rhombohedral aluminum carbide in R-3m, -1.2% uniaxial strain along [11-20] by r²SCAN => c lattice constant 24.95 Å, calculated density 3.009 g cm⁻³, avg. NN distance rNN 1.957 Å, shortest Al–neighbor distance in the first coordination shell 1.914 Å, largest Al–ligand distance in the first coordination shell 2.182 Å, mean transverse normal strain 0.257 % [measured: unstrained Al4C3 (D71, R-3m): density 2.95 g/cm³; unstrained Al4C3 (R-3m): a = 3.338, c = 25.002 Å (powder X-ray diffraction)]
FeAuF6 in R-3, -0.8% biaxial strain in the (10-10) plane by HSE => c lattice constant 13.80 Å, calculated density 5.282 g cm⁻³, avg. NN distance rNN 1.943 Å, shortest Fe–neighbor distance in the first coordination shell 1.921 Å, largest Fe–ligand distance in the first coordination shell 1.923 Å, lattice strain Δd/d0 of the (10-10) planes 0.422 %
BaSb2Al2O7 in R32, -2.4% uniaxial strain along [11-20] by r²SCAN => c lattice constant 24.16 Å, calculated density 4.430 g cm⁻³, avg. NN distance rNN 1.867 Å, shortest Al–neighbor distance in the first coordination shell 1.717 Å, largest Al–ligand distance in the first coordination shell 1.768 Å, mean transverse normal strain 0.785 %
Ti2GeSSe5 in P3m1 by r2SCAN+rVV10 (remark: doubtful: two programs disagree under rVV10) => c lattice constant 18.19 Å
Ru3Pt2Ni in P4/mmm, +0.75% biaxial strain in the (100) plane by r²SCAN => c lattice constant 11.38 Å, calculated density 15.19 g cm⁻³, avg. NN distance rNN 2.609 Å, shortest Pt–neighbor distance in the first coordination shell 2.670 Å, largest Pt–ligand distance in the first coordination shell 2.766 Å, lattice strain Δd/d0 of the (100) planes -0.599 %
Zr2RuCo3 in R-3m by r²SCAN (remark: doubtful: two programs disagree under PBEsol) => c lattice constant 12.31 Å
MoSi2-type Au2Al in I4/mmm by r²SCAN (remark: doubtful) => c lattice constant 8.824 Å
RbNa2As in R-3m by HSE (remark: doubtful: two programs disagree under PBEsol) => c lattice constant 17.19 Å
CO2 (carbon dioxide) in R-3m, at 1.5 GPa by HSE06+D3 (remark: doubtful: two programs disagree under rVV10) => c lattice constant 5.247 Å, ΔV/V -13.48 %
Lu2C3N6 in R32, +0.75% biaxial strain in the (10-10) plane by r²SCAN => c lattice constant 15.04 Å, calculated density 4.664 g cm⁻³, avg. NN distance rNN 1.414 Å, shortest N–neighbor distance in the first coordination shell 1.222 Å, largest N–ligand distance in the first coordination shell 1.222 Å, lattice strain Δd/d0 of the (10-10) planes -1.167 % [measured: unstrained Lu2C3N6 (R32): a = 6.273, c = 14.681 Å (293 K, diffraction)]
BeC2 (beryllium acetylide) in P42/mnm by r2SCAN+rVV10 (remark: doubtful: two programs disagree under rev-vdW-DF2) => c lattice constant 5.135 Å
N (nitrogen) in Cmcm, -1.5% uniaxial strain along [010] by HSE06+D3 => c lattice constant 5.917 Å, calculated density 1.103 g cm⁻³, avg. NN distance rNN 1.102 Å, shortest N–neighbor distance in the first coordination shell 1.102 Å, largest N–ligand distance in the first coordination shell 1.102 Å, mean transverse normal strain 0.252 % [measured: unstrained N2 (solid): density 1027 kg/m³ (20 K)]
D022 TaNi3 in I4/mmm, -2.4% biaxial strain in the (100) plane by r²SCAN => c lattice constant 7.236 Å, calculated density 12.60 g cm⁻³, avg. NN distance rNN 2.520 Å, shortest Ni–neighbor distance in the first coordination shell 2.518 Å, largest Ni–ligand distance in the first coordination shell 2.592 Å, lattice strain Δd/d0 of the (100) planes 2.839 % [measured: unstrained TaNi3 (I4/mmm): a = 3.627, c = 7.455 Å (diffraction)]
LaYBi2 in R-3m, +0.5% biaxial strain in the (10-10) plane by r²SCAN => c lattice constant 22.56 Å, calculated density 7.789 g cm⁻³, avg. NN distance rNN 3.221 Å, shortest La–neighbor distance in the first coordination shell 3.305 Å, largest La–ligand distance in the first coordination shell 3.311 Å, lattice strain Δd/d0 of the (10-10) planes -0.419 %
Cu2ZnGeTe4 in I-4, -2% uniaxial strain along [100] by r²SCAN => c lattice constant 12.08 Å, calculated density 5.955 g cm⁻³, avg. NN distance rNN 2.575 Å, shortest Te–neighbor distance in the first coordination shell 2.551 Å, largest Te–ligand distance in the first coordination shell 2.642 Å, mean transverse normal strain 0.724 % [measured: unstrained Cu2ZnGeTe4 (stannite, I-42m): density 6.067 g/cm³ (300 K, X-ray)]
gamma-TiCu in P4/nmm, +1.2% biaxial strain in the (100) plane by r²SCAN => c lattice constant 5.932 Å, calculated density 6.497 g cm⁻³, avg. NN distance rNN 2.587 Å, shortest Cu–neighbor distance in the first coordination shell 2.542 Å, largest Cu–ligand distance in the first coordination shell 2.745 Å, lattice strain Δd/d0 of the (100) planes -1.408 % [measured: unstrained TiCu (amorphous): density 6.25 g/cm³; unstrained TiCu (γ, B11, P4/nmm): a = 3.107, c = 5.919 Å]
SrB2PtO6 in R-3, +1% biaxial strain in the (11-20) plane by r²SCAN => c lattice constant 17.07 Å, calculated density 5.699 g cm⁻³, avg. NN distance rNN 1.555 Å, shortest B–neighbor distance in the first coordination shell 1.376 Å, largest B–ligand distance in the first coordination shell 1.380 Å, lattice strain Δd/d0 of the (11-20) planes -0.802 %
kesterite copper zinc germanium sulfide in I-4, +3% biaxial strain in the (100) plane by HSE => c lattice constant 10.88 Å, calculated density 4.212 g cm⁻³, avg. NN distance rNN 2.291 Å, shortest S–neighbor distance in the first coordination shell 2.254 Å, largest S–ligand distance in the first coordination shell 2.367 Å, lattice strain Δd/d0 of the (100) planes -3.484 % [measured: unstrained Cu2ZnGeS4 (I-4): a = 5.342, c = 10.51 Å (X-ray diffraction); unstrained Cu2ZnGeS4 (orthorhombic wurtz-stannite, Pmn21): density 4.35 g/cm³ (calculated from X-ray cell)]
Fr2NbOF5 in I4mm, -3% uniaxial strain along [100] by r²SCAN => c lattice constant 10.02 Å, calculated density 5.250 g cm⁻³, avg. NN distance rNN 2.203 Å, shortest F–neighbor distance in the first coordination shell 1.954 Å, largest F–ligand distance in the first coordination shell 2.090 Å, mean transverse normal strain 1.194 %
Mg4CuGa in I422, +1.5% biaxial strain in the (100) plane by r²SCAN => c lattice constant 5.251 Å, calculated density 3.348 g cm⁻³, avg. NN distance rNN 2.734 Å, shortest Cu–neighbor distance in the first coordination shell 2.625 Å, largest Cu–ligand distance in the first coordination shell 2.801 Å, lattice strain Δd/d0 of the (100) planes -2.001 %
Zn2STe in R3m, +2% biaxial strain in the (10-10) plane by r²SCAN => c lattice constant 20.38 Å, calculated density 4.912 g cm⁻³, avg. NN distance rNN 2.430 Å, shortest Zn–neighbor distance in the first coordination shell 2.349 Å, largest Zn–ligand distance in the first coordination shell 2.675 Å, lattice strain Δd/d0 of the (10-10) planes -1.427 %
Rb4SeTe in R-3m, -2.4% biaxial strain in the (11-20) plane by r²SCAN => c lattice constant 28.07 Å, calculated density 3.264 g cm⁻³, avg. NN distance rNN 3.465 Å, shortest Se–neighbor distance in the first coordination shell 3.411 Å, largest Se–ligand distance in the first coordination shell 3.571 Å, lattice strain Δd/d0 of the (11-20) planes 2.340 %
Ba2SrH3O3Br3 in R3, -1% uniaxial strain along [11-20] by r²SCAN => c lattice constant 15.42 Å, calculated density 4.267 g cm⁻³, avg. NN distance rNN 1.827 Å, shortest O–neighbor distance in the first coordination shell 0.967 Å, largest O–ligand distance in the first coordination shell 0.967 Å, mean transverse normal strain 0.411 %
β-Ge3N4 in P63/m, -3% biaxial strain in the (10-10) plane by r²SCAN => c lattice constant 2.988 Å, calculated density 5.468 g cm⁻³, avg. NN distance rNN 1.810 Å, shortest N–neighbor distance in the first coordination shell 1.803 Å, largest N–ligand distance in the first coordination shell 1.842 Å, lattice strain Δd/d0 of the (10-10) planes 2.457 % [measured: unstrained Ge3N4 (P63/m): a = 8.038, c = 3.074 Å (powder); unstrained Ge3N4 (phase not stated): density 5.25 g/cm³ (300 K)]